Relaxed structures from a DFT study of interstitial O in Te (P3121)

They can include metastable forms and reference structures, such as a clean host or a free molecule. Learned potentials proposed many of the starting structures, and made any amorphous part.

A periodic cell (OTe54, charge -2), relaxed in r2SCAN+rVV10 with forces of up to 0.15 eV/Å left:
55
Lattice="-13.4167 0 0 -6.7084 -11.6192 0 -6.7084 3.8731 11.8911" pbc="T T T"
Te -18.444 -8.932 0.041
Te -9.58 -8.765 0.014
Te -16.277 -5.002 0.007
Te -9.484 -1.299 0.033
Te -14.039 -8.928 0.071
Te -11.806 -5.08 0.054
Te -13.914 -1.105 0.051
Te -11.864 -0.078 1.732
Te -16.697 -7.729 1.982
Te -12.188 -7.69 2.01
Te -7.88 -7.648 2.022
Te -14.502 -3.856 1.985
Te -9.909 -3.838 1.96
Te -5.532 -3.838 1.957
Te -7.643 0.008 1.98
Te -3.306 0.09 2.029
O -19.518 -10.45 2.942
Te -11.695 -2.649 3.803
Te -18.478 -6.677 3.927
Te -13.969 -6.646 3.948
Te -9.647 -6.476 3.895
Te -16.269 -2.789 3.945
Te -7.274 -2.795 3.913
Te -9.398 1.074 3.905
Te -5.108 1.12 3.943
Te -21.051 -10.239 4.232
Te -7.472 -5.14 5.946
Te -11.743 -4.809 5.929
Te -9.476 -1.041 5.934
Te -14.016 -0.928 5.913
Te -9.825 -8.982 6.024
Te -18.486 -8.801 5.957
Te -13.98 -8.771 5.971
Te -16.258 -4.951 5.966
Te -18.614 -1.311 5.997
Te -21.34 -7.782 7.876
Te -16.698 -7.7 7.924
Te -19.047 -3.97 7.904
Te -14.464 -3.857 7.914
Te -9.977 -3.838 7.945
Te -16.788 -0.132 7.898
Te -12.2 0.091 7.892
Te -12.173 -7.736 7.967
Te -7.728 0.004 7.953
Te -18.494 -6.622 9.826
Te -16.253 -2.788 9.832
Te -13.983 1.133 9.811
Te -22.98 -6.699 9.918
Te -13.94 -6.721 9.91
Te -20.703 -2.88 9.923
Te -11.72 -2.788 9.875
Te -18.453 0.966 9.906
Te -9.506 1.089 9.867
Te -14.004 -1.019 11.863
Te -11.727 2.861 11.888
